- InGa3N4 [P3m1], -0.8% uniaxial strain along [0001]: HSE06@PBE computed smallest direct gap 1.499 eV [measured: InGa3N4 (alloy, P63mc): band gap = 2.55 eV (film, 105 nm, 295 K, optical transmission)]
- Sb2O5 (antimony pentoxide) [No. 14], biaxially strained by +1.6% in the (100) plane, cell otherwise fixed: HSE06 computed smallest direct gap 1.665 eV
- tetragonal YOCl [P4/nmm], on the lattice of PrOCl: PBE0 computed smallest direct gap 7.413 eV
- AlSb (aluminum antimonide): HSE06@PBE computed smallest direct gap 2.249 eV [measured: smallest direct gap = 2.2 eV]
- Pb3Se2Te [No. 12], biaxially strained by +2% in the (001) plane, cell otherwise fixed: LDA computed smallest direct gap 0.260 eV
- Pb2HfTiO6 [No. 107], (100)-plane biaxial strain: +2%: PBE computed smallest direct gap 2.600 eV
- RbAuSe [No. 63], (100)-plane biaxial strain: +1.6%: r²SCAN computed smallest direct gap 2.349 eV
- SrAl2B2O7 [R32]: LDA computed smallest direct gap 4.564 eV